Task: estimate the rigid-ion Morse (force field) result for orthorhombic TiBaO3 (under 2.5 GPa pressure) (remark: doubtful).
Answer: atomic volume 12.6 Å³ per atom
In experiments on TiBaO3 (Amm2) at ambient pressure, the volume is 12.87 Å³/atom (diffraction).

Q: What does PBE give for cubic RuCaO3?
A: The D(E) averaged from about 0.2 eV below to about 0.2 eV above EF is 0.498 states/eV per atom, the spin polarisation in the vicinity of the Fermi level is 2.68 % and the highest spin moment of any atom is 1.149 Bohr magnetons.

Task: estimate the r2SCAN result for thiogallate-type Al2CdS4.
Answer: unit-cell edge length a 5.595 Å, c lattice constant 10.15 Å, ρ 3.080 g/cc, mean distance to the closest neighbouring atom 2.297 Å, shortest center-to-vertex distance in the Al coordination polyhedron 2.254 Å and maximum distance from Al to its first-shell neighbors 2.260 Å
In the lab, it shows a = 5.552, c = 10.103 Å (diffraction) and a density of 3.06 g/cm³ (thiogallate).

Q: What does PBE give for rhombohedral RuLaBa2O6 in No. 148 (under 5 GPa pressure)?
A: The computed energy band gap is 0.26 eV.

Task: estimate the PET-OMat-S (machine-learned potential) result for HgGe4S5 in I4/mmm.
Answer: minimum optical phonon frequency ω_min at the Γ point (imaginary modes negative) -116.5 cm-1

Q: What does HSE06@PBE give for orthorhombic ordered Ba0.5Sr0.5ZrO3 in No. 63?
A: The computed energy band gap is 5.27 eV.

Q: What does MEAM (force field) give for δ-TiN (biaxially strained by -1.5% in the (110) plane)?
A: The minimum optical phonon frequency ω_min at the Γ point (imaginary modes negative) is 543.5 cm-1.

Task: estimate the PBE0@PBE result for α-AgSbS2 in C2/c (+1.5% uniaxial strain along [001]).
Answer: computed minimum vertical band gap 2.975 eV
Experimentally, unstrained AgSbS2 (miargyrite, C2/c) has a band gap of 1.7 eV.

Q: What does PBE give for tetragonal PdCoFe2 in No. 123 (same cell size and shape as Fe2CoNi)?
A: The D(E) averaged from about 0.2 eV below to about 0.2 eV above EF is 1.059 states/eV per atom, the average Fermi velocity is 2.685 10⁵ m/s, the spin polarisation in the vicinity of the Fermi level is -76.69 % and the highest spin moment of any atom is 2.743 Bohr magnetons.

Q: What does PBE give for tetragonal PbHfBa2O6 in No. 123?
A: The minimum optical phonon frequency ω_min at the Γ point (imaginary modes negative) is 67.57 cm-1.

Q: What does PET-MAD-S 1.6 (machine-learned potential) give for orthorhombic VZrSi2 in No. 26?
A: The formation enthalpy is -0.59 eV per atom.

Q: What does PBEsol give for rock-salt AgCl in No. 225?
A: The formation enthalpy is -0.58 eV per atom.
Experimentally, it has a formation enthalpy of -127.07 kJ/mol (298.15 K).